## orthorhombic thallium fluoride in Pbcm, #57, two-dimensional crystal, 2 layers
rev-vdW-DF2 results
energy of cleavage: 0.23 J/m2

## Nb1 Si4 Ti1 in F222, #22, (110) surface, 8.3 Å film
PBEsol results
work function φ: 4.21 eV

## AgInTe₂ (silver indium telluride) in R3m, #160
WC results
D(E) averaged from about 0.2 eV below to about 0.2 eV above EF: 0.184 states/eV per atom
avg. Fermi velocity vF: 3.246 10⁵ m/s

## In2AlAs2Sb in P3m1
PBEsol results
remark: doubtful
isotropic shear modulus μ (Hill approximation): 21.93 GPa
VRH Young's modulus: 57.91 GPa
elastic stiffness c11: 83.28 GPa
elastic stiffness c12: 44.35 GPa
elastic stiffness c13: 31.05 GPa
elastic stiffness c33: 104.1 GPa

## Zr2TiSi3O12 in P2
PBEsol results
conduction-band effective mass: 2.18 m0

## Li1 P1 Se4 Zn1 in I4̄, #82
HSEsol results
calculated Eg: 2.51 eV

## Mn3NiTi2O8 in R-3m
PBEsol results
remark: not the ground state
average volume per atom: 10.9 Å³/atom

## Cd3SSe2 in P-3m1, (10-10) surface, 10.2 Å film
optB88-vdW results
work function φ: 4.60 eV

## WZ indium phosphide
PBE results
average volume per atom: 26.4 Å³/atom
measured: InP (F-43m): volume 25.41 Å³/atom (diffraction)

## Bi4 Br3 I1 O4 in Pm, #6
PBEsol results
enthalpy of formation: -1.12 eV per atom

## TeO₃ (tellurium trioxide) in Pnma, #62, (100) surface, 13.2 Å film
PBE results
mean NN distance: 1.906 Å
height difference between the highest and lowest nuclei in the film: 13.82 Å
shortest nearest-neighbor distance: 1.780 Å

## CuPt-ordered InP₀.₅As₀.₅
HSE06 results
calculated minimum direct energy gap: 0.866 eV

## CaMgSi (calcium magnesium silicide) in Pnma, #62, Vac_Si×, 24-atom cell
LDA results
calculated largest gap near EF: 0.249 eV
calculated gap between the highest occupied and lowest unoccupied levels: 0.000 eV
measured: undoped CaMgSi (Pnma): band gap 0.26 eV (photoemission)

## 1T-titanium ditelluride
r2SCAN+D3(BJ) results
a: 3.779 Å
lattice parameter c: 6.543 Å
density: 6.217 g/cm³
mean NN distance: 2.762 Å
average spacing between neighboring layers: 6.543 Å
measured: a = 3.777, c = 6.498 Å (diffraction), density 6.34 g/cm³ (hexagonal)

## pyrite-type osmium diselenide
r²SCAN results
remark: doubtful
D(E) averaged from about 0.4 eV below to about 0.4 eV above EF: 0.062 states/eV per atom

## vulcanite (CuTe) in Pmmn
PBE+D3(BJ) results
average volume per atom: 21.2 Å³/atom
measured: volume 21.37 Å³/atom (diffraction)